| formula | space group | system | functional | result | lab value |
|---|---|---|---|---|---|
| α-Pt₂Si | - | uniaxially strained by +1% along [001] | r2SCAN | lowest zone-center optical phonon frequency (negative if imaginary) 130.8 cm^-1; phonon-limited basal-plane resistivity at 300 K 4.661 micro-ohm cm; phonon-induced electrical resistivity in the c direction at 300 K 3.444 micro-ohm cm; λ_ep 0.256; electron MFP at 300 K 35.18 nm | Pt2Si (I4/mmm): resistivity = 35.2 μΩ cm (film, 295 K, four-point probe) |
| Ge9 Si1 | R3m | - | PET-OMat-S (machine-learned potential) | lowest zone-center optical phonon frequency (negative if imaginary) 45.62 cm^-1 | - |
| YGaAl3N5 | Imm2 | on the lattice of InGaAl3N5 | r2SCAN | lowest zone-center optical phonon frequency (negative if imaginary) 81.93 cm^-1; average high-frequency dielectric constant 5.117; directionally averaged long-wavelength refractive index 2.262 | - |
| Br1 Cs1 O6 Ti1 | P312 | cell parameters taken from CsTiO₆I | r2SCAN+D3(BJ) | lowest zone-center optical phonon frequency (negative if imaginary) 55.42 cm^-1; average high-frequency dielectric constant 3.744; directionally averaged long-wavelength refractive index 1.935 | - |
| Co1 Ni7 | Fm3̄m | - | EAM (force field) | lowest zone-center optical phonon frequency (negative if imaginary) 138.8 cm^-1 | - |
| geikielite (MgTiO₃) | R3̄ | biaxially strained by +2% in the (112̄0) plane | r2SCAN | lowest zone-center optical phonon frequency (negative if imaginary) 213.7 cm^-1; average high-frequency dielectric constant 4.363; directionally averaged long-wavelength refractive index 2.089 | unstrained MgTiO3 (geikielite (hexagonal), R-3): refractive index = 2.19 (mean index) |
| Ag1 Ti1 | Pmma | - | MACE-MPA-0 (machine-learned potential) | lowest zone-center optical phonon frequency (negative if imaginary) 54.07 cm^-1 | - |
| Al1 As2 Ga3 Sb2 | Pmm2 | - | PET-OMAD-S (machine-learned potential) | lowest zone-center optical phonon frequency (negative if imaginary) 52.67 cm^-1 | - |
| ZnO | P63mc | +0.5% biaxial strain in the (11-20) plane | r2SCAN | lowest zone-center optical phonon frequency (negative if imaginary) 30.35 cm^-1 | - |
| Ba1 Cl2 O4 Sb2 Sr1 | Amm2 | - | HSE06 | lowest zone-center optical phonon frequency (negative if imaginary) 82.01 cm^-1 | - |
| Ba2 N1 Pt1 Zn1 | P4/mmm | - | PBEsol | lowest zone-center optical phonon frequency (negative if imaginary) 36.35 cm^-1 | - |
| Ir1 La1 | R3̄m | - | optB88-vdW | lowest zone-center optical phonon frequency (negative if imaginary) 66.21 cm^-1 | - |
| KSmSe2 | R-3m | at 0.5 GPa | PBEsol | lowest zone-center optical phonon frequency (negative if imaginary) 99.07 cm^-1 | - |
| Hg2 Mg1 Te5 Zn2 | I4̄m2 | - | HSE06 | lowest zone-center optical phonon frequency (negative if imaginary) 22.47 cm^-1 | - |
| Se1 Ta2 | P4/nmm | uniaxially strained by -1.6% along [110] | HSE06+D3(BJ) | lowest zone-center optical phonon frequency (negative if imaginary) 69.58 cm^-1 | - |
| Hf1 Mg1 Pd1 Pt1 | F4̄3m | - | SevenNet-l3i5 (machine-learned potential) | lowest zone-center optical phonon frequency (negative if imaginary) 56.34 cm^-1 | - |
| O9 Se4 | R3̄ | biaxially strained by -1% in the (0001) plane | rVV10 | lowest zone-center optical phonon frequency (negative if imaginary) 54.21 cm^-1 | - |
| Ga1 Nb1 Pt1 | F4̄3m | - | PBEsol | lowest zone-center optical phonon frequency (negative if imaginary) 190.2 cm^-1; orientation-averaged phonon thermal conductivity at 300 K 26.08 W/mK; average κ_L at 300 K (isotopically pure) 26.59 W/mK | - |
| Cd2 Mg1 S5 Zn2 | Imm2 | biaxially strained by -1% in the (001) plane | PBEsol | lowest zone-center optical phonon frequency (negative if imaginary) 41.62 cm^-1 | - |
| YVS4 | P-1 | at 2 GPa | PET-OMat-S+D3(BJ) (machine-learned potential) | lowest zone-center optical phonon frequency (negative if imaginary) 82.37 cm^-1 | - |
| Pt3 Rh1 Zn4 | P4/mmm | +1.5% [100]/[001] shear strain | r2SCAN | lowest zone-center optical phonon frequency (negative if imaginary) 71.15 cm^-1 | - |
| Ag1 Ga1 O8 Se2 | C2/m | - | MACE-MPA-0 (machine-learned potential) | lowest zone-center optical phonon frequency (negative if imaginary) 29.43 cm^-1 | - |
| Pb3ZnSeTe3 | Pm | on the lattice of Hg3ZnSeTe3 | PBEsol | lowest zone-center optical phonon frequency (negative if imaginary) 19.42 cm^-1 | - |
| Ca2 Mg1 Rh3 | R3̄m | - | PET-OMat-S (machine-learned potential) | lowest zone-center optical phonon frequency (negative if imaginary) 69.40 cm^-1 | - |